Calculated properties

formula; space group; case; functional; remark; result; experiment
Hf2Zr3MoN6; Cm; -0.75% biaxial strain in the (100) plane; PBE; -; average volume per atom 12 Å^3/atom; -
lead zinc hydride (PbZnH₄); P4/mmm, No. 123; -; PBE; -; "D_calc 6.855 g/cc; average nearest-neighbor distance 2.135 angstrom; unit cell dimension a 3.542 angstrom; c lattice constant 5.342 angstrom; Zn-site bond length averaged over the 8 nearest neighbours 2.090 angstrom"; -
Ca₂AsBr; P3m1, No. 156; in the Cd₂AsBr lattice; PBEsol; without LO-TO splitting; maximum zone-center phonon frequency (no LO-TO splitting) 293 cm-1; -
BeMn₂S₂Se; P3m1, No. 156; -; MACE-MPA-0 (machine-learned potential); not the ground state; formation energy per atom -0.6 eV atom⁻¹; -
TiCo2Al; P4/mmm; -3% uniaxial strain along [001]; RPBE; -; "mean density of states in a window of roughly ±0.2 eV centred on EF 0.408 states/eV per atom; mean Fermi speed 3.364 10⁵ m/s; spin polarization near EF 58.31 %; largest single-site spin moment (m_max) 0.583 Bohr magnetons"; unstrained TiCo2Al (Fm-3m): ordered moment 0.35 μB (for Co)
lithium titanium selenide (LiTi₃Se₆); P3̄m1, No. 164; -; PBE+D3(BJ); -; mean density of states in a window of roughly ±0.2 eV centred on EF 0.421 states/eV per atom; -
TiWO5; Pmn21; -; PET-MAD-S 1.6 (machine-learned potential); -; average volume per atom 13 Å^3/atom; -
Th2S3-type titanium(III) oxide; -; +1% equibiaxial strain in (001); SevenNet-0 (machine-learned potential); -; "E_strained − E_unstrained 1.753 meV/atom; average in-plane stress (tensile positive) 2.971 GPa"; -